First-principles data

DFT-r2SCAN predicts that MgMoO3 (space group C2/m) has a volume of 10.9 Å³ per atom.
ΔSCF with r2SCAN (spin-purified singlet) predicts that hBN with C on B(0,0) B(1,-1) B(1,1) N(-1,-1) N(0,0) N(1,0) has a zero-phonon line of 1.720 eV.
DFT-r2SCAN gives MgO: MgO with 3 N added, in charge state +1, structure fdd0ad an energy from the start of -7.69 eV.
DFT-PBE predicts that SrTh2Pt3 (space group Cmcm, orthorhombic) has a computed band gap of 0.00 eV.
r2SCAN+rVV10 predicts that PbZr3Si4O16 (space group P-4m2, tetragonal) has a lowest optical vibration at Γ of 87 cm⁻¹ and a highest vibration at Γ, with the longitudinal shift of 1092 cm⁻¹.
DFT-PBE predicts that rocksalt thorium monoselenide has a formation energy of -1.54 eV per atom.
DFT-PBE gives nickel(II) sulfide (space group F-43m, cubic) a net magnetic moment of 0.00 μB per atom.
DFT-r2SCAN predicts that LaIrGa (space group Pnma, orthorhombic) has a density of 10.65 g/cm³, an energy above competing phases of -10 meV/atom, a cohesive energy of 5.48 eV/atom and a states at Fermi level of 0.63 per eV per atom.
DFT-r2SCAN gives UCu4Al8 (space group I4/mmm, tetragonal) a volume of 15.1 Å³ per atom.
DFT-HSE06 gives RbSn2Te2Cl (space group Pmn21) a formation energy of -0.84 eV per atom.
DFT-PBE gives the (331) surface of LiPt2Al (space group Fm-3m) a surface energy of 1.39 J/m².
r2SCAN, with faces that PET-OMat relaxed and DFT didn't predicts that Zn4Ga (space group P-3m1, trigonal) has a formation energy of a 5 nm particle, from slabs that a learned potential alone relaxed of 0.102 eV per atom.
DFT-PBEsol predicts that Au in the Al matrix at +0.6 GPa and a temperature of 225 °C (remark: positive pressure is hydrostatic tension) has a solute-vacancy binding energy of 0.135 eV, an exchange barrier of 0.506 eV and an attempt frequency of 0.815 THz.
DFT-r2SCAN gives CeCo2As2 (space group I4/mmm, tetragonal) a volume of 16.6 Å³ per atom.
DFT-PBE predicts that the HO-Si-O-Si-CN surface dimer (ε = −1%) has a strain and crowding energy of 0.11 eV per dimer and an ionisation energy of 6.59 eV.
DFT-r2SCAN predicts that BaLuInO4 (space group Pnma, orthorhombic) has a formation energy of -2.87 eV per atom.
DFT-r2SCAN gives In2O3: In2O3 with 3 O and 1 H added, in charge state −1, structure 094b22 an energy from the start of -0.20 eV.
r2SCAN+rVV10 gives Cs2PdH4 (space group P42/mnm, tetragonal) a formation energy of -0.35 eV per atom.
DFT-PBEsol gives B2 nickel monoaluminide a density of 6.07 g/cm³ and a states at Fermi level of 0.40 per eV per atom. Experimentally, it has a density of 5.86 g/cm³.
DFT-PBE gives PbTaSe2 (space group P-6m2, hexagonal) a volume of 24.9 Å³ per atom. In experiments on PbTaSe2 (P-6m2), the volume is 23.96 Å³/atom (diffraction).
r2SCAN+rVV10 predicts that uranyl sulfate (space group P-1, triclinic) has a volume of 15.8 Å³ per atom. Experiment gives UO2(SO4) (P21/c) a volume of 15.08 Å³/atom (diffraction).
PBE perturbation theory with r2SCAN-D4 force constants gives Zn ZIF with F at position 2 and N at 4 and 5 a static permittivity of 1.93.
DFT-r2SCAN gives Ti4As5 (space group P-3m1) a states at Fermi level of 0.442 per eV per atom.
r2SCAN+rVV10 gives the (211) facet of LaPd3S4 (space group Pm-3n, cubic) (a different cut) a surface energy of 1.14 J/m².